Computed values

| crystal | symmetry | system | observed | method | remark | result |
|---|---|---|---|---|---|---|
| tetragonal ordered Zr0.5Ti0.5O2 | I-4m2, #119 | - | Zr0.5Ti0.5O2 (zirconium titanate, Zr/Ti disordered, Pbcn): highest zone-centre phonon 790 cm⁻¹ (powder, Raman spectroscopy) | DFT-PBEsol | without LO-TO splitting | maximum zone-center phonon frequency (no LO-TO splitting) 655 cm⁻¹ |
| Hf2ZrS6 | P-31m | - | - | PET-OMAD-S+D3(BJ) (machine-learned potential) | - | mean atomic volume 20 Å³ per atom |
| tetragonal Hf2Mo2C3 | I4/mmm, #139 | - | - | SevenNet-0 (machine-learned potential) | - | polycrystalline shear modulus in the Voigt-Reuss-Hill approximation 86.43 GPa; Hill Young's modulus EH 230.0 GPa; c11 460.4 GPa; c12 107.0 GPa; c13 144.6 GPa; c33 336.0 GPa |
| rhombohedral NbTa2C2 | R-3m, #166 | - | - | MACE-MPA-0 (machine-learned potential) | - | c44 141.5 GPa; Poisson's ratio (Voigt–Reuss–Hill average) 0.276; aggregate compressional wave velocity VP 6.520 km/s; transverse acoustic velocity vT in polycrystalline form 3.628 km/s; Debye temperature (elastic) 512.8 K |
| orthorhombic Sr2BeP2 | Cmc2_1, #36 | - | - | PET-OMat-S (machine-learned potential) | without LO-TO splitting | maximum zone-center phonon frequency (no LO-TO splitting) 555 cm⁻¹ |
| rhombohedral NaLaS2 (sodium lanthanum sulfide) | R-3m, #166 | - | - | DFT (r2SCAN) | - | max. Γ phonon freq. (computed cell) 262.0 cm⁻¹ |
| CrB-type SrSi | Cmcm | - | formation enthalpy -103.4 kJ/mol (powder, 298 K, Knudsen effusion mass spectrometry and weight loss) | MACE-MPA-0 (machine-learned potential) | - | E_form -0.5 eV/atom |
| monoclinic Sn5Se7 | C2/m, #12 | - | - | DFT (r2SCAN) | - | bulk modulus K 26 GPa |
| ZrTa3Ga2 | Fmm2 | - | - | DFT (r2SCAN) | - | electronic DOS in a window of about ±0.2 eV centered on the Fermi energy 0.482 states/eV per atom; intraband plasma frequency ωp (isotropic average) 3.591 eV; direction-averaged resistivity scaling figure of merit (ρ0λ) 16.31 10⁻¹⁶ Ω m² |
| rhombohedral Li4AgCl5 | R3m, #160 | uniaxially strained by -1% along [1-100] | - | DFT (r2SCAN) | - | mean atomic volume 22 Å³ per atom |
| tetragonal ZrHfCN | I-4m2, #119 | - | - | DFT-PBEsol | - | lowest optical-branch frequency at the BZ center (negative for an imaginary mode) 153.9 cm⁻¹; basal-plane ρe-ph at 300 K 10.43 μΩ-cm; c-axis electron-phonon resistivity at 300 K 16.39 μΩ-cm; λ 0.394; mean free path of electrons at 300 K 10.39 nm |
| triclinic HfSnPtSeS5 | P1, #1 | - | - | vdW-DF-cx | - | theoretical bandgap energy 1.2 eV |
| tetragonal SrAg2S2 | I4_1/amd, #141 | uniaxially strained by -1% along [110] | - | hybrid DFT (HSE06) | - | mean ε_trans 0.287 % |
| trigonal ZrAs2O6F2 | P-3m1, #164 | - | - | DFT-PBEsol | doubtful: it includes the strain energy of another functional's geometry | E_form -2.0 eV/atom |
| VF5 | P4/n | at 1.5 GPa | - | vdW-DF2 | without LO-TO splitting | maximum zone-center phonon frequency (no LO-TO splitting) 736 cm⁻¹ |
| tetragonal Y2CoCuC | P4/mmm, #123 | - | - | DFT-PBEsol | - | bulk modulus K 118 GPa |